Computed values

orthorhombic Na₂CrO₄ (Cmcm, no. 63) by HSE06 (remark: doubtful) => computed widest gap near the Fermi level 4.277 eV, computed gap between filled and empty levels 4.277 eV
triclinic GaAlS₃ (P1̄, no. 2) by r2SCANh => computed widest gap near the Fermi level 1.895 eV, computed gap between filled and empty levels 1.895 eV
CaBe2As2 (P-3m1) by HSE06 => computed widest gap near the Fermi level 1.287 eV, computed gap between filled and empty levels 1.287 eV
rhombohedral ordered CdSe₀.₅Te₀.₅ (R3m, no. 160), biaxially strained by -1.2% in the (0001) plane ({111} in cubic notation) by revPBE+D3(BJ) => computed widest gap near the Fermi level 0.335 eV, computed gap between filled and empty levels 0.335 eV
NaH (Fm-3m) by HSE06@PBE => computed widest gap near the Fermi level 4.863 eV, computed gap between filled and empty levels 4.863 eV
sulvanite Cu3NbS4 (P-43m), neutral Nb vacancy, 32-atom cell by PBEsol0 => computed widest gap near the Fermi level 1.439 eV, computed gap between filled and empty levels 0.000 eV, net spin moment of the cell 1 μB, largest spin moment on one atom 0.132 μB
monoclinic GeSiN₂O (Cm, no. 8), neutral O vacancy defect (VO), biaxial ε∥ = -1.5%, (001) plane in the ordered lattice's basis, cell size 35 atoms by PBE => computed widest gap near the Fermi level 3.547 eV, computed gap between filled and empty levels 3.547 eV
CdSnMoO6 (P312) by HSE06@PBE => computed widest gap near the Fermi level 3.573 eV, computed gap between filled and empty levels 3.573 eV
triclinic Ga₅AlAs₆ (P1, no. 1) by r²SCAN => computed widest gap near the Fermi level 1.028 eV, computed gap between filled and empty levels 1.028 eV
Cs3TaO8 (I-42m), N substituting for O (site 1 of 2), 1 in 16 by WC => computed widest gap near the Fermi level 1.374 eV, computed gap between filled and empty levels 1.374 eV
tetragonal ordered PbS₀.₅Se₀.₅ (P4mm, no. 99), substitutional Al on the Pb site (AlPb) (next to 2 S and 4 Se), 1 out of 16 by r²SCAN => computed widest gap near the Fermi level 0.657 eV, computed gap between filled and empty levels 0.000 eV [measured: undoped PbS0.5Se0.5 (alloy, Fm-3m): band gap = 0.33 eV (300 K)]
In2GaPAs2 (Imm2) by r2SCANh (remark: doubtful: the step to a band edge, which was taken from another method's bands, may not hold here) => computed widest gap near the Fermi level 0.685 eV, computed gap between filled and empty levels 0.685 eV
chalcopyrite AgGaSe₂ by HSE06@PBE => computed widest gap near the Fermi level 1.410 eV, computed gap between filled and empty levels 1.410 eV [measured: band gap = 1.85 eV (chalcopyrite)]
GeSi3O8 (Cmmm), Bi substituting for Si (site 1 of 2), 1 in 12 by r²SCAN => computed widest gap near the Fermi level 2.030 eV, computed gap between filled and empty levels 0.209 eV
trigonal Sr₂PH (P3m1, no. 156), substitutional Ba on the Sr site (BaSr) (6-fold site), 1 out of 18 by r²SCAN => computed widest gap near the Fermi level 1.796 eV, computed gap between filled and empty levels 1.796 eV
GaSBr, substitutional As on the S site (AsS) in a sheet, 12.5% As-doped by HSE06 => computed widest gap near the Fermi level 1.058 eV, computed gap between filled and empty levels 0.000 eV
rhombohedral LiScS₂ (R3̄m, no. 166) by PBEsol => computed widest gap near the Fermi level 1.332 eV, computed gap between filled and empty levels 1.332 eV
monoclinic In₆PAs₅ (Cm, no. 8), neutral P-on-As antisite defect (PAs) (site 4 of 5), 36-atom supercell by HSEsol => computed widest gap near the Fermi level 0.457 eV, computed gap between filled and empty levels 0.457 eV
orthorhombic SiCO₄ (C222₁, no. 20), neutral O self-interstitial (Oᵢ), 24-atom supercell by HSE06@PBE => computed widest gap near the Fermi level 7.569 eV, computed gap between filled and empty levels 7.569 eV
tetragonal NaZnP (P4/nmm, no. 129), ε_biaxial = +3%, strain plane (001) by PBE+D3(BJ) => computed widest gap near the Fermi level 0.566 eV, computed gap between filled and empty levels 0.566 eV
cristobalite-like BPO₄, neutral P self-interstitial (Pᵢ), 30-atom supercell by LDA (remark: doubtful) => computed widest gap near the Fermi level 2.106 eV
tetragonal MgO (I4/mmm, no. 139), substitutional P on the O site (PO), (001)-oriented, in-plane biaxial strain of +0.8%, 1 of 27 sites doped by HSE06 => computed widest gap near the Fermi level 3.345 eV, computed gap between filled and empty levels 0.000 eV, net spin moment of the cell 1 μB, largest spin moment on one atom 0.332 μB [measured: undoped MgO (Fm-3m): band gap = 7.7 eV (approximate)]
trigonal ordered Hf₀.₅Zr₀.₅S₂ (P3̄m1, no. 164) by HSE06 => computed widest gap near the Fermi level 1.476 eV, computed gap between filled and empty levels 1.476 eV
rhombohedral ScBiAl₂O₆ (R3, no. 146), substitutional Sn on the Bi site (SnBi), 1 out of 4 by r²SCAN => computed widest gap near the Fermi level 1.507 eV, computed gap between filled and empty levels 0.712 eV
cubic Mg₃NF₃ (Pm3̄m, no. 221), neutral F vacancy defect (VF), 28-atom supercell by AM05 => computed widest gap near the Fermi level 2.027 eV, computed gap between filled and empty levels 0.316 eV
rhombohedral ordered Sn₀.₅Ge₁.₅SiN₄ (R3m, no. 160), neutral Sn-on-Si antisite defect (SnSi) (4-fold site), 28-atom supercell by HSE06@PBE => computed widest gap near the Fermi level 3.587 eV, computed gap between filled and empty levels 3.587 eV
monoclinic NaCo₅O₃F₅ (Cm, no. 8) by HSE06 (remark: not the ground state) => computed widest gap near the Fermi level 2.703 eV, computed gap between filled and empty levels 2.703 eV, largest spin moment on one atom 2.596 μB
monoclinic TiSi₂O₆ (C2, no. 5), neutral Si-on-Ti antisite defect (SiTi), 36-atom supercell by HSE03 => computed widest gap near the Fermi level 5.565 eV, computed gap between filled and empty levels 5.565 eV
La4Se3O4 (Amm2) by r²SCAN => computed widest gap near the Fermi level 1.634 eV, computed gap between filled and empty levels 1.634 eV [measured: band gap = 1.9 eV (powder, diffuse reflectance)]
BeCl2 (C2/c) by HSE06@PBE => computed widest gap near the Fermi level 7.873 eV, computed gap between filled and empty levels 7.873 eV
monoclinic ordered Ge₀.₇₅Si₀.₂₅O₂ (C2, no. 5), neutral O self-interstitial (Oᵢ), 24-atom supercell by HSE06@PBE => computed widest gap near the Fermi level 4.983 eV, computed gap between filled and empty levels 4.983 eV
monoclinic ordered W₀.₅Mo₀.₅S₁.₂₅Se₀.₇₅ (Pm, no. 6), neutral Mo-on-W antisite defect (MoW) (next to 4 S and 2 Se), 24-atom supercell by GLLB-SC => computed widest gap near the Fermi level 1.226 eV, computed gap between filled and empty levels 1.226 eV